Simulation summary

Calculations on InAl3BAs5 in #160 (shear strain of +1.5% between the [11-20] and [1-100] directions) with MACE-MPA-0 (machine-learned potential) yield a strain energy per atom of 0.494 meV/atom and a σ_shear of 0.463 GPa.

Calculations on CsGeSbI6 in P312 with TASK yield a theoretical bandgap energy of 3.16 eV.

With r²SCAN, we obtain for Al4PAsBiSb in #6 a directional harmonic mean hole mass ⟨1/mh*⟩⁻¹ of 0.187 m_0.

Calculations on MnAl6 in #63 with PBEsol yield an average volume per atom of 15.0 Å^3/atom.

With SevenNet-l3i5 (machine-learned potential), we obtain for Nb in #227 a B0 of 190 GPa. In the lab, Nb (Im-3m) shows a bulk modulus of 170 GPa.

Calculations on Pb2Zn6Se4Te3S in #42 with PBEsol yield a directional harmonic mean hole mass ⟨1/mh*⟩⁻¹ of 0.878 m_0.

Calculations on RhNi4 in #139 (under biaxial strain of -1% in the (001) plane) with r²SCAN yield a N(E) within ~0.2 eV of EF of 1.103 states/eV per atom, a spin polarisation near the Fermi level of -69.20 %, a largest local magnetic moment (spin contribution) of 0.876 μ_B, an orbital magnetic moment of the most magnetic element of 0.057 μ_B, a strain energy per atom of 2.055 meV/atom and an average in-plane normal stress (+ tensile, − compressive) of -3.148 GPa.

With SevenNet-0 (machine-learned potential), we obtain for TaTiRu10 in #47 (remark: without LO-TO splitting) a highest-frequency Γ mode without LO–TO splitting of 223 1/cm.